Simulation summary

DFT-PBEsol predicts that monoclinic BeP2 (P21/c) (+1% biaxial strain in the (010) plane) has a reciprocal of the direction-averaged inverse hole effective mass of 0.419 m0, a strain-induced change in total energy of 1.859 meV per atom and an average in-plane stress (tensile positive) of 1.899 GPa.
DFT-PBEsol predicts that Pd6CoAl2 (Fmmm) has a maximum distance from Al to its first-shell neighbors of 2.977 Å.
In experiments on CuNbO3 (C2/m), the smallest direct gap is 2.09 eV (powder, diffuse reflectance). PBE0 gives monoclinic CuNbO3 (P21/c) a calculated smallest valence-to-conduction band gap at the same k-point of 2.729 eV and an optical transition energy (median) of 7.130 eV.
DFT-HSE06 gives monoclinic Ba3Ag2P4 (C2/m) a volume of 25.2 Å³/atom.
DFT-PBEsol predicts that rhombohedral KLi2LaCl6 (R3) (remark: doubtful) has a reciprocal of the direction-averaged inverse hole effective mass of 2.989 m0.
DFT-HSE06 gives Pt2Si (I4/mmm) (-1% uniaxial strain along [110]) a calculated E_gap of 0.00 eV.
r2SCANh gives rhombohedral Sc4Tl4Te7Se (R3m) a calculated E_gap of 0.61 eV.
DFT-HSE06 gives trigonal RbFeO6I (P312) a calculated E_gap of 3.02 eV.